## LaSn2 [Fd-3m]
optB88-vdW results
calculated band gap: 0.00 eV

## YTiBr2Cl4 [P1]
r2SCAN+D3(BJ) results
remark: doubtful
electron effective mass: 3.53 m_e

## Heusler MnFe2Si, -0.8% equibiaxial strain in (110)
DFT (PBEsol) results
density: 7.769 g/cm³
mean distance to the nearest neighbour: 2.370 Å
shortest distance from Mn to its first shell of neighbours: 2.373 Å
longest distance from Mn to its first shell of neighbours: 2.391 Å
strain normal to the (110) plane: 0.601 %

## L12 Fe3Ga [Pm-3m], +1% equibiaxial strain in (001)
HSE03 results
volume: 12.7 Å³/atom
measured: unstrained Fe3Ga (Pm-3m): volume 12.45 Å³/atom (diffraction)

## IrRhZnAl [F-43m], -1.6% biaxial strain in the (110) plane
r2SCAN meta-GGA results
lowest optical phonon at the zone centre (negative if imaginary): 180.4 cm⁻¹

## TiMo2Co [Imm2]
DFT (PBEsol) results
remark: without LO-TO splitting
highest zone-center phonon: 298 cm-1

## LiYS2 [I41/amd]
WC results
calculated band gap: 1.75 eV

## ordered NbSe0.75S1.25 [Cm]
rev-vdW-DF2 results
density of states within about 0.4 eV of the Fermi level: 0.542 states/eV per atom

## Sn3PbCl4I4 [P1]
rVV10 results
remark: doubtful: it relaxed to a cell whose proportions differ from the given one's by over 8%
hole mass (harmonic mean over directions): 1.342 m_e
shear modulus (Hill average): 4.95 GPa
Young's modulus (Hill average): 13.67 GPa
highest zone-centre vibration of the computed cell: 188.1 cm⁻¹
energy of mixing from PbClI and SnClI in the C2/m structure: 0.159 meV/atom
Poisson's ratio (Hill average): 0.382

## Rb2SCl6 [Fm-3m], +1% strain along [111], no Poisson relaxation
PET-OMat-S (machine-learned potential) results
energy relative to the unstrained cell: 0.203 meV/atom
uniaxial stress, positive in tension: 0.219 GPa

## SrPb3O4 [Pm]
r2SCAN+rVV10 results
hole mass (harmonic mean over directions): 0.975 m_e
highest zone-centre vibration of the computed cell: 420.3 cm⁻¹

## Li2MnSnSe4 [I-4]
RS-DDH results
calculated band gap: 2.69 eV
measured: Li2MnSnSe4 (orthorhombic): band gap 2.03 eV

## Cu2TeI3Br3 [P1]
DFT-LDA results
remark: doubtful: this method may have relaxed the cell to another structure than the given one
hole mass (harmonic mean over directions): 0.757 m_e
highest zone-centre vibration of the computed cell: 224.8 cm⁻¹

## ScPdP [F-43m]
WC results
formation energy: -1.08 eV/atom

## Ge2Si [I41/amd], +1% equibiaxial strain in (110)
r2SCAN meta-GGA results
lattice constant a: 3.960 Å
lattice constant c: 16.88 Å
density: 4.350 g/cm³
mean distance to the nearest neighbour: 2.415 Å
shortest distance from Si to its first shell of neighbours: 2.415 Å
longest distance from Si to its first shell of neighbours: 2.415 Å

## BePbZn2S4 [I-42m], on the lattice of BeHgZn2S4
B3LYP+SOC results
lowest optical phonon at the zone centre (negative if imaginary): 47.01 cm⁻¹

## CoPd3 [P4/mmm]
DFT-LDA results
volume: 13.3 Å³/atom

## YScAu2Ge2 [P3m1], biaxially strained by +1.6% in the (0001) plane, cell otherwise fixed
DFT (PBEsol) results
remark: doubtful: the average over energy may be far from the value at the Fermi level itself, and can even change the other way
density of states within about 0.2 eV of the Fermi level: 0.263 states/eV per atom

## ordered Ta0.625Nb0.375 [P4/mmm]
r2SCAN meta-GGA results
formation energy: 0.00 eV/atom

## GeZr2O6 [Cm]
r2SCAN+D3(BJ) results
lowest optical phonon at the zone centre (negative if imaginary): 115.4 cm⁻¹
mean electronic relative permittivity: 4.305
long-wavelength refractive index (mean over directions): 2.075

## CuSbSe [Pnma]
HSE06 hybrid DFT results
formation energy: -0.23 eV/atom

## HfV2N [P4/nmm]
vdW-DF-cx results
density of states within about 0.2 eV of the Fermi level: 0.837 states/eV per atom

## Hf2TiGeC4 [P3m1]
PET-MAD-S 1.6 (machine-learned potential) results
formation energy: -0.17 eV/atom

## In2Al2P3Sb [Amm2]
HISS results
calculated band gap: 1.62 eV